Simulation summary

With vdW-DF2, we obtain for tetragonal calcium tungstate a bulk modulus B<sub>0</sub> of 76 GPa. Experiment gives it a bulk modulus of 77 GPa (scheelite, powder, high-pressure X-ray diffraction).
Calculations on CoPt<sub>3</sub> (space group Pm-3m, no. 221) with vdW-DF-cx yield a bulk modulus B<sub>0</sub> of 237 GPa.
With PBEsol, Reuss's bound at 300 K, on the crystal relaxed again in that, we obtain for bcc cesium a bulk modulus B<sub>0</sub> of 2 GPa. As measured, Cs (Im-3m) has a bulk modulus of 2 GPa (measurement temperature between 1 and 300 K).
Calculations on tetragonal dimolybdenum nitride with r2SCAN+D4 yield a bulk modulus B<sub>0</sub> of 325 GPa. When Mo2N (phase not stated) is measured, the bulk modulus is 301 GPa.
With r2SCAN, Reuss's bound at 300 K, we obtain for chalcopyrite ZnGeP2 (space group I-42d) a bulk modulus B<sub>0</sub> of 82 GPa. Experiment gives it a bulk modulus of 79 GPa (energy-dispersive x-ray diffraction in a diamond anvil cell).
With PET-OMat, Reuss's bound at 300 K, on a structure that the potential relaxed and DFT didn't, we obtain for CaFeSi<sub>2</sub>O<sub>6</sub> (space group C2/c, no. 15) a bulk modulus B<sub>0</sub> of 77 GPa. Experimentally, CaFeSi2O6 (C2/c) has a bulk modulus of 117 GPa (monoclinic clinopyroxene, single crystal, 300 K, single-crystal XRD in diamond anvil cell).
Calculations on Y-124 (Y124) with optB86b-vdW, Reuss's bound, as under hydrostatic pressure yield a bulk modulus B<sub>0</sub> of 112 GPa. Measurements on Ba2YCu4O8 (Cmmm) find a bulk modulus of 106 GPa (Birch equation fit to low-pressure data, with B'=39, neutron diffraction under pressure).
With PBE+D3, we obtain for BaMn<sub>2</sub>P<sub>2</sub> (space group I4/mmm, no. 139) a bulk modulus B<sub>0</sub> of 93 GPa.
With revPBE, we obtain for terbium tetraboride (TbB<sub>4</sub>) (space group P4/mbm, no. 127) a bulk modulus B<sub>0</sub> of 174 GPa. Measurements on it find a bulk modulus of 176.1 GPa (powder, 295 K, diamond-cell XRD to 10 GPa).
With PBEsol, Reuss's bound at 300 K, on the crystal relaxed again in that, we obtain for spinel tin nitride a bulk modulus B<sub>0</sub> of 171 GPa. In experiments on Sn3N4 (Fd-3m), the bulk modulus is 158 GPa (powder, high-pressure X-ray diffraction in argon).
Calculations on Zr<sub>2</sub>InC MAX phase with PET-OMat, Reuss's bound at 300 K, on a structure that the potential relaxed and DFT didn't yield a bulk modulus B<sub>0</sub> of 106 GPa. Measurements on it find a bulk modulus of 127 GPa (MAX phase).
Calculations on trimanganese tetraoxide (Mn<sub>3</sub>O<sub>4</sub>) (space group I4<sub>1</sub>/amd, no. 141) with BLYP, under hydrostatic pressure yield a bulk modulus B<sub>0</sub> of 96 GPa. In the lab, Mn3O4 (I41/amd) shows a bulk modulus of 137 GPa (hausmannite, powder, isothermal, pressure derivative assumed 4, static compression).